Simulation summary

According to r²SCAN, BaAg2Al3 (P6/mmm) has a total magnetic moment per atom of 0.00 μ_B/atom.
According to the RPA on the spins' coupling (on r2SCAN+U's orbitals), Mg8Mn3O11 (R-3m) has an E_AFM − E_FM (RPA) of -45 meV per magnetic atom.
At the the RPA on the volume (on r2SCAN's orbitals) level, H5As3O10 (P-1) shows a RPA equilibrium volume of 10.28 Å³/atom. When it is measured, the volume is 10.29 Å³/atom (diffraction).
According to r²SCAN, ordered GaAl2O5 (Pnnm) has a volume per atom of 12.0 Å³/atom.
At the r2SCAN+rVV10 level, Cs2GeBr6 (Fm-3m) shows a total magnetic moment per atom of 0.00 μ_B/atom.
At the r2SCAN+D4 level, C2Te2F6 (P2_1/c) shows a total magnetic moment per atom of 0.00 μ_B/atom.
According to ab initio molecular dynamics (r2SCAN, at a learned potential's melting point), Ca3Pd6Bi5 (Immm) has an AIMD crystal volume at the calculated melting temperature of 23.90 Å³/atom.
At the HSE level, CaAgF5 (P-1) shows a calculated E_g (direct) of 2.64 eV, a volumetric mass density of 3.43 g/cm³ and a signed distance to the hull of all other phases (positive above) of 68 meV/atom.
At the r²SCAN level, Rb3Ca2Cl7 (I4/mmm) shows a volumetric mass density of 2.50 g/cm³, a signed distance to the hull of all other phases (positive above) of 16 meV/atom and a cohesive energy (E_coh) of 3.80 eV atom⁻¹.
At the r²SCAN level, CaNi3Zn2 (Cmmm) shows a bulk modulus of 112 GPa.
According to HSE06+D3, CuGa3As2Te2 (P-4m2) has a volume per atom of 24.1 Å³/atom.
At the spin-polarised G0W0 from HSE06 level, Sr2La2CoW2O12 (R-3m) shows a HSE06+G0W0 offset of the lowest empty d level above the conduction band minimum of 0.00 eV.
At the HSE level, Sr3VO6 (Cm) shows a calculated E_g (direct) of 2.51 eV, a volumetric mass density of 4.05 g/cm³ and a signed distance to the hull of all other phases (positive above) of 75 meV/atom.
According to r²SCAN, a (110)-oriented surface of TiPt2 (Immm) has a WF of 4.72 eV.
According to r²SCAN, D022 HfGa3 (I4/mmm) has a volumetric mass density of 9.58 g/cm³, a signed distance to the hull of all other phases (positive above) of -36 meV/atom and a density of states at the Fermi level of 0.24 per eV per atom.
At the HSE level, tetragonal Ba2YTaO6 shows a calculated E_g (direct) of 5.08 eV. Experiment gives Ba2YTaO6 (Fm-3m) a band gap of 4.6 eV (powder, diffuse reflectance).
According to PBEsol+DMFT at 600 K with a fixed double counting, paramagnetic, Ti3C2S (P6_3/mmc) has a gap in the paramagnetic DMFT spectral function of 0.0 eV, a m*/m_band (DMFT) of 1.13, an electronic specific heat coefficient γ per formula unit from dynamical mean-field theory of 3.7 mJ/(mol K²), a largest equal-time local moment ⟨m_z²⟩^(1/2) from dynamical mean-field theory (DMFT) of 1.53 μB and a largest long-lived local moment along one axis in paramagnetic DMFT of 0.06 μB.
According to r2SCAN+D4, GeAs4Te7 (P-3m1) has a bulk modulus of 35 GPa.
At the AMSET (on r2SCAN's bands) level, ErAlO3 (Pnma) shows an electron drift mobility in the PV cell of 12.6 cm²/Vs and a hole mobility in the cell of 9.0 cm²/Vs.
According to r²SCAN, ZrNiBi (F-43m) has a formation energy from the elements of -0.37 eV atom⁻¹.
According to r²SCAN, a (321)-oriented surface of A15 V3Ir (Pm-3n) has a WF of 4.18 eV.
According to AFQMC on cohesion (against r2SCAN), BaZnO2 (P3_121) has an AFQMC correction to the cohesive energy of -0.09 eV atom⁻¹.
According to HSE, wurtzite BeO has a calculated band-gap energy of 9.58 eV. When it is measured, the band gap is 10.5 eV (300 K, average over anisotropy).
According to r²SCAN, LaAs2 (P21/c) has a bulk modulus of 65 GPa.
According to r²SCAN, a (111)-oriented surface of Cs3Co2F9 (C2/c) has a surface energy of 0.21 J/m2.
According to r²SCAN, RbGa3 (I-4m2) has a volumetric mass density of 4.95 g/cm³, a signed distance to the hull of all other phases (positive above) of -46 meV/atom and a cohesive energy (E_coh) of 2.54 eV atom⁻¹.
At the r²SCAN level, Cs2PBr5 (I4mm) shows a total magnetic moment per atom of 0.00 μ_B/atom.
At the r²SCAN level, a (110)-oriented surface of Fe2CoSn (F-43m) shows a surface energy of 1.49 J/m2.
At the r²SCAN level, Mg14AlSn (P-6m2) shows a volumetric mass density of 2.28 g/cm³, a signed distance to the hull of all other phases (positive above) of 40 meV/atom, a cohesive energy (E_coh) of 1.94 eV atom⁻¹ and a density of states at the Fermi level of 0.40 per eV per atom.
According to r²SCAN, B19 AuCd (Pmma) has a volumetric mass density of 13.65 g/cm³, a signed distance to the hull of all other phases (positive above) of -2 meV/atom, a cohesive energy (E_coh) of 2.46 eV atom⁻¹ and a density of states at the Fermi level of 0.25 per eV per atom. Experiment gives AuCd (trigonal, P31m) a density of 14.02 g/cm³ (298 K, X-ray density, X-ray diffraction).
According to r2SCAN+rVV10, CuHgTe2 (I-42d) has a formation energy from the elements of -0.09 eV atom⁻¹.
According to the RPA on the volume (on r2SCAN's orbitals), Ca2Au17 (R-3m) has a RPA equilibrium volume of 19.22 Å³/atom.